Computed values

Crystal & Space group & Theory & Remark & Highest zone-center phonon frequency [cm-1] & expt. \\
\hline
C14H14N4O4 & P-1 & PET-MAD-S 1.6+D3(BJ) (machine-learned potential) & without LO-TO splitting & 3213 & - \\
WPbO$_4$ & #141 & SevenNet-0 (machine-learned potential) & without LO-TO splitting & 895 & WPbO4 (scheelite, I41/a): highest zone-centre phonon 906 cm⁻¹ (300 K, Raman scattering) \\
Ti3Ru2NiGa2Al & Amm2 & SevenNet-0 (machine-learned potential) & without LO-TO splitting & 287 & - \\
LuScH2ClI3 & #156 & rVV10 & without LO-TO splitting & 1048 & - \\
NiIr$_3$ & #166 & MACE-MPA-0 (machine-learned potential) & without LO-TO splitting & 225 & - \\
Zr$_3$C & #182 & DFT (PBEsol) & without LO-TO splitting & 534 & - \\
V2Co3Pd & C2 & PET-OMat-S (machine-learned potential) & without LO-TO splitting & 299 & - \\
Zr$_3$SiP & #63 & DFT (PBEsol) & without LO-TO splitting & 482 & - \\
ZnMgSi$_2$P$_4$O$_{16}$ & #12 & SevenNet-0 (machine-learned potential) & without LO-TO splitting & 1185 & - \\
K$_2$Te$_5$ & #12 & PET-MAD-S 1.6 (machine-learned potential) & without LO-TO splitting & 156 & - \\
Ag$_2$SrTe$_2$ & #164 & MACE-MPA-0 (machine-learned potential) & without LO-TO splitting & 116 & - \\
BiLi$_2$TlCl$_6$ & #148 & SevenNet-0 (machine-learned potential) & without LO-TO splitting & 250 & - \\
CdAuSrGe$_2$ & #119 & MACE-MPA-0 (machine-learned potential) & without LO-TO splitting & 215 & - \\
Co$_8$Mn & #139 & SevenNet-l3i5 (machine-learned potential) & without LO-TO splitting & 245 & - \\
AuZr$_4$C$_2$As & #187 & PET-OMat-S (machine-learned potential) & without LO-TO splitting & 501 & - \\
SnZnPt$_2$Ca & #129 & HSE06 hybrid DFT & without LO-TO splitting & 216 & - \\